First-principles data

formula & symmetry & case & method & remark & calculated E$_{gap}$ [eV] & experiment \\
\hline
BiSbS$_{3}$ & - & freestanding sheet & DFT-PBE & - & 1.20 & - \\
GeSb$_{2}$Se$_{2}$Te$_{2}$ & - & freestanding sheet, uniaxial strain of +0.75% parallel to the shortest primitive vector & DFT-HSE06 & doubtful: the step to a band edge, which was taken from another method's bands, may not hold here & 0.84 & - \\
orthorhombic Ti$_{3}$Pt$_{2}$CuAl$_{6}$ & Imm2, no. 44 & (010) biaxial strain, ε = +3% & DFT-PBE & - & 0.00 & - \\
M'-yttrium tantalate & P2/c, no. 13 & initial space group P2/c & HSE06@PBE & - & 5.93 & optical gap = 5.1 eV (at an unstated temperature, from absorption and luminescence, on a powder) \\
c-boron nitride & - & under uniaxial strain of +2.4% in the [110] direction, other dimensions fixed & GW (G0W0@PBE) & - & 5.80 & unstrained BN (cubic, F-43m): band gap = 6.1 eV \\
Lu2CdS4 & Fd-3m & - & LAK & - & 1.85 & band gap = 2.5 eV (powder, 300 K, optical) \\
cubic potassium selenide & Fm$\bar{3}$m, no. 225 & constrained to the Rb$_{2}$Se lattice & HSE06@PBE & - & 2.61 & - \\
monoclinic ordered Ge$_{0.5}$Sn$_{2.5}$N$_{4}$ & Pm, no. 6 & - & HSE06@PBE & - & 1.18 & - \\
wurtzite gallium nitride & P6$_{3}$mc, no. 186 & - & PBEsol0 & - & 3.62 & band gap = 3.39 eV (2H, direct) \\
β′-AgZn & Pm-3m & -1% biaxial strain in the (001) plane & DFT-PBEsol & - & 0.00 & unstrained AgZn (phase not stated): band gap = 0 eV (metallic, no gap) \\
tetragonal scandium tantalate & I$\bar{4}$m2, no. 119 & constrained to the YTaO$_{4}$ lattice & DFT-r2SCAN & - & 3.00 & - \\
orthorhombic ordered SrHf$_{0.5}$Zr$_{0.5}$O$_{3}$ & Amm2, no. 38 & at 12 GPa & r2SCAN+rVV10 & - & 4.18 & - \\